Simulation summary

crystal, symmetry, system, theory, remark, volume [Å^3/atom], experimental value
HfMn₂P₂, I4/mmm, -, PBEsol, -, 12.7, -
Sr3Pb3N2Bi2, P-6m2, 1 + 1 superlattice, PBEsol, -, 26.8, -
reidite (zirconium orthosilicate), -, -, rigid-ion Morse (force field), -, 9.9, volume = 10.09 Å³/atom (diffraction)
N₂SrZr, R3̄m, -, PBEsol, -, 14.2, -
Al₅Cu, P4/mmm, -, LDA, -, 14.8, -
Ti2Cr, I4/mmm, -, PET-OMat-S (machine-learned potential), -, 15.2, -
CoTa, Pm3̄m, -, MS-PBEl, not the ground state, 14.4, -
Cd₃Hg₃S₄Se₂, P1, (1+1) SL, Stillinger-Weber (force field), -, 25.9, -
AgAuGa₂S₄, I4̄, (1+1) SL, PBEsol, -, 21.2, -
Ni2N, Pnnm, -, SevenNet-0 (machine-learned potential), doubtful: it relaxed to a cell whose proportions differ from the given one's by over 8%, 9.4, -
CuInMg₂Sr, I4mm, -, PBEsol, -, 24.4, -
Pd4Ag2ZnHg, Pmmm, 3 + 3 superlattice, HSE06, -, 16.1, -
NiRu, P4/nmm, -, mBEEF, -, 11.9, -
Co₂GaNb, Fm3̄m, -, MS1, -, 13.0, volume = 13.17 Å³/atom (diffraction)
SrMg2As2, I4/mmm, -, PBEsol, -, 23.8, -
BeMgCdSSe2, Pmn21, 2 + 2 superlattice, r2SCAN, -, 22.6, -
Ag₄ScSn, F4̄3m, -, PET-OMat-S (machine-learned potential), -, 20.2, -
AlHf₃, Pmmn, -, MACE-MPA-0 (machine-learned potential), -, 20.3, -
GeSbTi₆, Amm2, (1+1) SL, PET-OMat-S (machine-learned potential), -, 17.0, -
CCoIrMgRu, Pmmm, (1+1) SL, MACE-MPA-0 (machine-learned potential), -, 12.5, -
PrCuO3, R-3c, -, PBEsol, -, 11.1, -
TaTi₃, Pmmn, -, r2SCAN, -, 17.4, -
bismuth selenide iodide, P6₃mc, -, HSE06+D3(BJ), -, 32.5, "BiSeI (Pnma): volume = 32.34 Å³/atom (293 K, diffraction)"
NiAs-type AlP, P63/mmc, -, PET-MAD-S 1.6 (machine-learned potential), -, 16.0, -
LaLuO₈V₂, P2/c, (2+2) SL, PET-MAD-S 1.6 (machine-learned potential), -, 13.9, -
CuIrTi₄, P4/mmm, -, MACE-MPA-0 (machine-learned potential), -, 15.5, -
LiCuAl2Se4, I-4, -, r2SCAN, -, 22.2, -
GeZr₂, I4/mcm, -, PET-OMat-S (machine-learned potential), -, 20.1, -
BCRu₂, P6̄m2, (4+4) SL, MACE-MPA-0 (machine-learned potential), -, 9.9, -
GaInK₂S₄, C2, (1+1) SL, r2SCAN, -, 33.0, -
AsMnTe₂, R3̄m, (1+1) SL, PET-OMat-S (machine-learned potential), -, 25.3, -
Ag₂Ba₂In, Immm, -, PET-MAD-S 1.6 (machine-learned potential), -, 31.6, -